{"compound": "ZnKRbS", "space_group": "No. 216", "method": "DFT (PBEsol)", "remark": "without LO-TO splitting", "highest optical phonon frequency at Γ [cm-1]": 129}
{"compound": "PtSn2S6", "space_group": "No. 12", "system": "(001) in-plane biaxial strain of -1.5%", "method": "optPBE-vdW", "E_strained − E_unstrained [meV per atom]": 2.649, "mean in-plane stress σ_∥ (positive = tensile) [GPa]": -1.192}
{"compound": "Ni4Nb3", "space_group": "No. 139", "system": "(110) in-plane biaxial strain of -1.5%", "method": "SOGGA", "calculated VBM–CBM gap [eV]": 0.00}
{"compound": "BiKSTe", "space_group": "No. 11", "method": "DFT-LDA", "mean atomic volume [Å3/atom]": 30.0}
{"compound": "KAg3CdC6N6", "space_group": "P312", "system": "+1.5% biaxial strain in the (0001) plane, other dimensions held", "method": "MS1", "directional harmonic mean hole mass ⟨1/m_h*⟩⁻¹ [m₀]": 1.158, "E_strained − E_unstrained [meV per atom]": 0.289, "mean in-plane stress σ_∥ (positive = tensile) [GPa]": 0.489}
{"compound": "AuK3S2", "space_group": "No. 155", "method": "DFT (PBEsol)", "remark": "without LO-TO splitting", "highest optical phonon frequency at Γ [cm-1]": 348}
{"compound": "Al5Rh4Ti", "space_group": "No. 123", "system": "(001) in-plane biaxial strain of -0.75%", "method": "MS-B86bl", "mean atomic volume [Å3/atom]": 13.8}
{"compound": "RbRuO2", "space_group": "C2/c", "system": "at 1.5 GPa", "method": "DFT (r2SCAN)", "highest spin magnetic moment among all atomic sites [μ_B]": 0.654}
{"compound": "L10 RhTi", "system": "(001) in-plane biaxial strain of +2%", "method": "r2SCAN-L", "calculated VBM–CBM gap [eV]": 0.00, "measured": "unstrained RhTi (phase not stated): band gap = 0 eV (a metal, no gap)"}
{"compound": "C6NH6Br3", "space_group": "No. 11", "system": "(001) in-plane biaxial strain of -2%", "method": "r2SCAN+D3(BJ)", "mean atomic volume [Å3/atom]": 13.4, "measured": "unstrained C6NH6Br3 (P21/m): volume = 14.00 Å³/atom (133 K, diffraction)"}
{"compound": "C10H8Br2Fe", "space_group": "No. 4", "method": "SCAN+rVV10", "mean atomic volume [Å3/atom]": 11.1, "measured": "volume = 11.53 Å³/atom (100 K, diffraction)"}
{"compound": "SnMgS2", "space_group": "I-42d", "method": "SCAN", "remark": "doubtful: it includes the strain energy of another functional's geometry", "ΔH_f [eV/atom]": -0.86}
{"compound": "YCa2Te3", "space_group": "No. 164", "method": "DFT-LDA", "remark": "without LO-TO splitting", "highest optical phonon frequency at Γ [cm-1]": 222}
{"compound": "SnCd2Pb2Se5", "space_group": "No. 160", "method": "DFT (PBEsol)", "mean atomic volume [Å3/atom]": 25.5}
{"compound": "CdPb4SeTe4", "space_group": "Imm2", "method": "DFT (PBEsol)", "lowest Γ-point phonon frequency excluding acoustic modes (imaginary reported as negative) [cm-1]": 19.94}
{"compound": "SrRh6Sn3As", "space_group": "P-6m2", "method": "r2SCAN-L", "density of states N(E) averaged over approximately E_F ± 0.4 eV [states/eV per atom]": 0.453}
{"compound": "Ag13In3", "space_group": "Amm2", "system": "+1% uniaxial strain along [100]", "method": "HISS", "density of states N(E) averaged over approximately E_F ± 0.4 eV [states/eV per atom]": 0.244}
{"compound": "IrSbTe", "space_group": "No. 198", "system": "(111) in-plane biaxial strain of +1%", "method": "MACE-MPA-0+D3(BJ) (machine-learned potential)", "E_strained − E_unstrained [meV per atom]": 3.406, "mean in-plane stress σ_∥ (positive = tensile) [GPa]": 2.436}
{"compound": "Pt2CoCr", "space_group": "No. 123", "system": "(001) in-plane biaxial strain of +4.5%", "method": "DFT (r2SCAN)", "net magnetic moment μ [μB/atom]": 1.43}
{"compound": "ordered Cd0.5Hg0.5VO3", "space_group": "No. 1", "system": "ordered, space group P1, 100% unlike pairs", "method": "PET-OMat-S (machine-learned potential)", "mean atomic volume [Å3/atom]": 16.3}
{"compound": "SiW2AlC2", "space_group": "No. 194", "method": "TM", "density of states N(E) averaged over approximately E_F ± 0.4 eV [states/eV per atom]": 0.407}
{"compound": "BiAlRu3Y", "space_group": "No. 187", "method": "hybrid DFT (HSE06)", "calculated VBM–CBM gap [eV]": 0.00}
{"compound": "ZnSr4", "space_group": "No. 139", "system": "+2.4% biaxial strain in (100), no Poisson relaxation", "method": "BEEF-vdW", "density of states N(E) averaged over approximately E_F ± 0.2 eV [states/eV per atom]": 1.124, "E_strained − E_unstrained [meV per atom]": 5.799, "mean in-plane stress σ_∥ (positive = tensile) [GPa]": 0.851}
{"compound": "AlTi3N", "space_group": "No. 221", "system": "(111) in-plane biaxial strain of -3%", "method": "SCAN+rVV10", "E_strained − E_unstrained [meV per atom]": 13.85, "mean in-plane stress σ_∥ (positive = tensile) [GPa]": -6.588}
{"compound": "In2B4P3Sb3", "space_group": "No. 156", "method": "PET-OMAD-S (machine-learned potential)", "remark": "without LO-TO splitting", "highest optical phonon frequency at Γ [cm-1]": 745}
{"compound": "Ca2AuO2I", "space_group": "R-3m", "method": "LAK", "calculated VBM–CBM gap [eV]": 2.70}
{"compound": "alpha-PbCsI3", "space_group": "No. 221", "method": "HSE06@PBE", "calculated VBM–CBM gap [eV]": 1.78}
{"compound": "HgO", "space_group": "No. 154", "method": "rev-vdW-DF2", "mass density [g/cm^3]": 10.81, "measured": "density = 11.14 g/cm³ (trigonal)"}
{"compound": "ordered In0.875Ga0.125Se0.5S0.5", "space_group": "No. 156", "system": "(0001) in-plane biaxial strain of +1.5%", "method": "TM", "calculated minimum direct energy gap [eV]": 0.593}
{"compound": "BiAlSr2O6", "space_group": "No. 87", "method": "SevenNet-0 (machine-learned potential)", "mean atomic volume [Å3/atom]": 13.1}
{"compound": "AlAg2", "space_group": "No. 63", "method": "r2SCAN+SOC", "ΔH_f [eV/atom]": -0.05}
{"compound": "Ba5N2SeS", "space_group": "No. 8", "method": "DFT (r2SCAN)", "remark": "doubtful: two programs disagree under PBEsol", "ΔH_f [eV/atom]": -1.34}